First-principles data

| compound | space group | method | remark | result | experimental value |
|---|---|---|---|---|---|
| Nd$_{4}$Cu$_{2}$O$_{7}$ | No. 12 | HSE06 | 4f levels left out | calculated minimum direct band gap 3.55 eV | - |
| MgFeF6 | P-1 | r2SCAN+U | - | calculated minimum direct band gap 0.74 eV | - |
| La$_{2}$Mo$_{3}$O$_{12}$ | No. 113 | HSE06 | - | calculated minimum direct band gap 5.21 eV; calculated fundamental gap including spin–orbit effects 5.20 eV | La2Mo3O12 (crystalline La2Mo3O12 with isolated MoO4 tetrahedra, C2/c): band gap 3.6 eV (powder, diffuse reflectance) |
| PbBiO2Br | Cmcm | r2SCAN | - | calculated minimum direct band gap 2.65 eV; calculated fundamental gap including spin–orbit effects 2.20 eV | PbBiO2Br (I4/mmm): band gap 2.47 eV |
| K$_{3}$Mg$_{2}$H$_{7}$ | No. 139 | HSE06 | - | calculated minimum direct band gap 4.86 eV; calculated fundamental gap including spin–orbit effects 4.52 eV | - |
| K$_{3}$PdF$_{6}$ | No. 14 | HSE06 | - | calculated minimum direct band gap 2.85 eV | - |
| CuIn$_{5}$Se$_{8}$ | No. 111 | HSE06 | - | calculated minimum direct band gap 1.12 eV; calculated fundamental gap including spin–orbit effects 1.09 eV | CuIn5Se8 (P-42m): band gap 1.32 eV (film) |
| BaY$_{2}$O$_{4}$ | No. 227 | HSE06 | - | calculated minimum direct band gap 5.24 eV; calculated fundamental gap including spin–orbit effects 4.81 eV | - |